DFT results

fluorite-type lead(IV) oxide, external pressure of 3 GPa by PBEsol → D(E) averaged from about 0.2 eV below to about 0.2 eV above E$_{F}$ 0.265 states/eV per atom, average band velocity magnitude at E$_{F}$ 2.196 10⁵ m/s
MoSi2-type Ti$_{2}$Pd (I4/mmm), +1.5% strain applied along the [001] axis by r²SCAN → average transverse strain -0.579 %
Ba$_{3}$CdO$_{4}$ (Cmmm) by TPSS → calculated direct band gap 1.716 eV
Mn$_{3}$Si (trimanganese silicide) (Pm-3n), external pressure of 2 GPa by OFR2 → calculated electronic band gap 0.00 eV [experiment: Mn3Si (Fm-3m) at ambient pressure: band gap 0 eV (metallic, no gap)]
Fe$_{5}$Co$_{2}$Ni (P4$_{2}$/mmc) by r²SCAN (remark: doubtful: it includes the strain energy of another functional's geometry) → enthalpy of formation -0.12 eV atom⁻¹
C$_{10}$H$_{10}$FeN$_{4}$O$_{10}$ (P-1) by PBEsol+DMFT → largest long-lived d-shell local moment in the paramagnetic state 3.859 Bohr magnetons, largest instantaneous d-shell moment m$_{inst}$ 3.880 Bohr magnetons
TiIrO$_{3}$ (R3c) by LAK → magnetization M 0.20 μB per atom
LiO (P63/mmc), started as wurtzite by LDA (VWN) → D(E) averaged from about 0.2 eV below to about 0.2 eV above E$_{F}$ 1.159 states/eV per atom
Am$_{2}$O$_{2}$BrCl (P4mm), +3% (100) biaxial strain by PBEsol → magnetization M 2.00 μB per atom
C$_{10}$H$_{2}$I$_{2}$O$_{2}$S$_{2}$ (P2$_{1}$/c), external pressure of 4.5 GPa by CHGNet 0.3.0+D3(BJ) (machine-learned potential) → average volume per atom 12.2 Å³ per atom [experiment: C10H2I2O2S2 (P21/c) at ambient pressure: volume 16.37 Å³/atom (93 K, diffraction)]
YSc$_{2}$O$_{3}$ (P-3m1) by MACE-MPA-0 (machine-learned potential) (remark: without LO-TO splitting) → highest phonon wavenumber at q = 0 (without LO–TO splitting) 368 cm^-1
MnNiV$_{2}$O$_{7}$ (C2), ε = -4.5% along [001], all other strain components zero by PBEsol+DMFT (remark: not the ground state) → largest long-lived d-shell local moment in the paramagnetic state 4.751 Bohr magnetons, largest instantaneous d-shell moment m$_{inst}$ 4.777 Bohr magnetons
Ca2Au3As4 (P4mm) by r²SCAN → average volume per atom 21.4 Å³ per atom
BaPb$_{2}$Te$_{3}$ (P-3m1), -0.5% (0001) biaxial strain by DD-r2SCANH → calculated direct band gap 1.862 eV, median photon energy of the optical transitions 3.463 eV
PtSSe (P6$_{3}$mc) by rev-vdW-DF2 → isotropic shear modulus μ (Hill approximation) 27.18 GPa, polycrystalline Young's modulus (Hill) 68.70 GPa, elastic constant C$_{11}$ 154.2 GPa, elastic constant C$_{12}$ 57.86 GPa, elastic constant C$_{13}$ 24.13 GPa
1T-titanium(IV) sulfide by LDA → D(E) averaged from about 0.2 eV below to about 0.2 eV above E$_{F}$ 0.226 states/eV per atom, average band velocity magnitude at E$_{F}$ 3.804 10⁵ m/s